{"formula": "FeGa2O4", "sg": "Imma", "xc": "r2SCAN+U", "shear modulus of elasticity [GPa]": 78, "E [GPa]": 207}
{"formula": "CoHg8As7P8", "sg": "P1", "xc": "r2SCAN+rVV10", "shear modulus of elasticity [GPa]": 12, "E [GPa]": 32}
{"formula": "TiSe3 (titanium selenide)", "sg": "P2_1/m", "xc": "r2SCAN+D4", "shear modulus of elasticity [GPa]": 21, "E [GPa]": 52}
{"formula": "iridarsenite (IrAs2)", "sg": "P21/c", "xc": "r²SCAN", "shear modulus of elasticity [GPa]": 111, "E [GPa]": 273}
{"formula": "TiW15Rh48", "sg": "Fmm2", "xc": "r²SCAN", "shear modulus of elasticity [GPa]": 148, "E [GPa]": 383}
{"formula": "Sc2TiPt3 intermetallic", "sg": "Immm", "xc": "r²SCAN", "shear modulus of elasticity [GPa]": 53, "E [GPa]": 143}
{"formula": "AuGeTe", "sg": "Pmn2_1", "xc": "r2SCAN+rVV10", "shear modulus of elasticity [GPa]": 15, "E [GPa]": 40}
{"formula": "Hf3AlO (hafnium aluminum oxide)", "sg": "Cmcm", "xc": "r²SCAN", "shear modulus of elasticity [GPa]": 88, "E [GPa]": 222}
{"formula": "FeGa", "sg": "P6/mmm", "xc": "r²SCAN", "shear modulus of elasticity [GPa]": 72, "E [GPa]": 179}
{"formula": "Ti15MoS32", "sg": "R-3m", "xc": "r²SCAN", "shear modulus of elasticity [GPa]": 33, "E [GPa]": 81}
{"formula": "Mg11Mn2O13", "sg": "P-1", "xc": "r2SCAN+U", "shear modulus of elasticity [GPa]": 120, "E [GPa]": 290}
{"formula": "B4C", "sg": "Cm", "xc": "r²SCAN", "shear modulus of elasticity [GPa]": 212, "E [GPa]": 495, "lab value": "B4C (R-3m): shear modulus = 193 GPa (polycrystal, 295 K, ultrasonic pulse-echo overlap); B4C (rhombohedral, R-3m): Young's modulus = 450 GPa (293 K)"}
{"formula": "SnSb3", "sg": "R-3m", "xc": "r²SCAN", "shear modulus of elasticity [GPa]": 18, "E [GPa]": 46}
{"formula": "Tm2MgTiO6 (thulium magnesium titanium oxide)", "sg": "P2_1/c", "xc": "r²SCAN", "shear modulus of elasticity [GPa]": 101, "E [GPa]": 256}
{"formula": "W2Mo3Si3 (tungsten molybdenum silicide)", "sg": "Ibam", "xc": "r²SCAN", "shear modulus of elasticity [GPa]": 135, "E [GPa]": 347}
{"formula": "rucklidgeite (PbBi2Te4)", "sg": "R-3m", "xc": "r2SCAN+rVV10", "shear modulus of elasticity [GPa]": 22, "E [GPa]": 53}